Formula  Symmetry  System  lab value  Theory  Remark  Result
palladium  I4/mmm  neutral lattice vacancy, under +1% of biaxial strain in the (001) plane, 27-atom cell, from the pure elements  Pd (fcc, Fm-3m): vacancy formation energy 1.85 eV  PET-OMAD-S (machine-learned potential)  -  energy of formation 1.49 eV
CoNiCu2  Pmmm  -  -  MACE-MPA-0 (machine-learned potential)  -  K0 157 GPa
In2GaAlAs3P  Cm  (0 1 0) slab, 10.3 Å film  -  DFT-PBEsol  -  IP 5.11 eV
W2Mo2Te5SSe2  Cm  neutral vacancy on the Te sublattice (site 5 of 5), 24-atom cell, from the pure elements  -  r2SCAN+rVV10  -  energy of formation 2.46 eV
hexagonal lanthanum oxide  -  neutral vacancy on the O sublattice (4-fold site), 30-atom cell, La-rich  -  SevenNet-0 (machine-learned potential)  -  energy of formation 0.27 eV
Ga3Al2P5  Cm  neutral Ga interstitial, 30-atom cell, from the pure elements  -  DFT-PBEsol  doubtful: it includes the strain energy of another functional's geometry  energy of formation 3.15 eV
NbMoSe4  Pmma  free-standing 2D crystal, 1 layer  -  r2SCAN+D3(BJ)-ATM  -  density of states within about 0.2 eV of the Fermi energy 0.543 states/eV per atom
HfZr2Ti3N6  P1  neutral vacancy on the Zr sublattice (site 2 of 2), 36-atom cell, from the pure elements  -  SevenNet-0 (machine-learned potential)  -  energy of formation 3.18 eV
InGaSe2  Cm  free-standing 2D crystal, 3 layers  -  GLLB-SC  -  orientationally averaged effective hole mass (harmonic average) 1.987 m_e
skippenite (Bi2Se2Te)  R-3m  sheet, 1 layer  -  PBE+D3(BJ)  -  IP 5.88 eV
Sr3Ca5  I4/mmm  -  -  DFT-PBE  -  transverse acoustic velocity vT in polycrystalline form 1.864 km/s; θD^el 171.9 K
phenacite-type germanium nitride  -  -  -  HSE06+D3(BJ)  -  theoretical largest energy gap near the Fermi level 3.402 eV; theoretical occupied-unoccupied gap 3.402 eV
KRb3Ta4O12  Cm  -  -  DFT (LDA)  doubtful: it includes the strain energy of another functional's geometry  ΔEf -3.03 eV atom⁻¹
Zn3GeO4  R3m  neutral vacancy on the Zn sublattice (3-fold site), 32-atom cell  -  rev-vdW-DF2  -  average displacement of first-nearest-neighbor atoms away from the defect site 0.056 Å; largest displacement of a host atom 1.706 Å
Ga2SeS  Cm  -  -  PBE+D3(BJ)  -  a-axis length 31.95 Å; lattice constant b 3.685 Å; c 6.373 Å; ρ_calc 4.525 g/cm³; mean NN distance 2.393 Å; conventional unit cell angle β 101.5 deg
2H-germanium  -  (10-11) slab, 10.9 Å film, hydrogen-capped  -  DFT (LDA)  doubtful: it includes the strain energy of another functional's geometry  γ (relative to bulk and molecular H2) 0.200 J/m^2
Ni3PtPd2Au2  Fmm2  -  -  revPBE  doubtful: the average over energy may be far from the value at the Fermi level itself, and can even change the other way  density of states within about 0.4 eV of the Fermi energy 1.364 states/eV per atom; spin polarisation in the vicinity of the Fermi level -59.94 %
iron  Fm-3m  (0 0 1) slab, 8.5 Å film  Fe (Im-3m): work function 4.67 eV ((001) face)  DFT-PBEsol  doubtful  workfunction 5.03 eV
AlIn3N4  Pm-3m  -  -  PET-OMat-S (machine-learned potential)  doubtful: the cell and its end members may not have kept one structure  alloy formation enthalpy from the Fm-3m parent compounds AlN and InN 190.6 meV atom⁻¹
LaLuRh6B4  P6/mmm  neutral vacancy on the Rh sublattice, 36-atom cell, from the pure elements  -  MACE-MPA-0 (machine-learned potential)  -  energy of formation 2.82 eV
rhenium nitride tetrachloride  I4  neutral vacancy on the Re sublattice, 24-atom cell  -  r2SCAN+rVV10  -  M_tot per cell 1 Bohr magnetons; maximum local spin moment 0.524 Bohr magnetons
LaYO3  P21/m  (010) surface, 3.7 Å film  -  HSE06@PBE  -  theoretical energy gap 4.54 eV
Co2ZnSn  P4/mmm  (110) surface, 8.6 Å film  -  DFT-PBEsol  -  surface energy per unit area 1.26 J/m^2
InAlN2  -  (010)-oriented slab, about 12 Å thick (on the ordered crystal's own axes), with Sc for the outermost In  -  DFT-PBE  -  theoretical energy gap 1.24 eV